Simulation summary

Q: What does GGA-PBEsol give for GdAsSO2 (space group Cm, #8)?
A: The average volume per atom is 17.1 Å³ per atom.

Task: estimate the LDA result for SnSi8C (space group R3m, #160) (at 6 GPa).
Answer: average volume per atom 17.6 Å³ per atom

Q: What does PET-OMat-S+D3(BJ) (machine-learned potential) give for C6H12 (space group P21/c) (at 2 GPa)?
A: The average volume per atom is 6.6 Å³ per atom.
Experiment gives C6H12 (P21/c) at ambient pressure a volume of 8.02 Å³/atom (110 K, diffraction).

Task: estimate the r2SCAN+rVV10 result for C9H6CrO3 (space group P21/m).
Answer: average volume per atom 10.4 Å³ per atom
When it is measured, the volume is 11.10 Å³/atom (100 K, diffraction).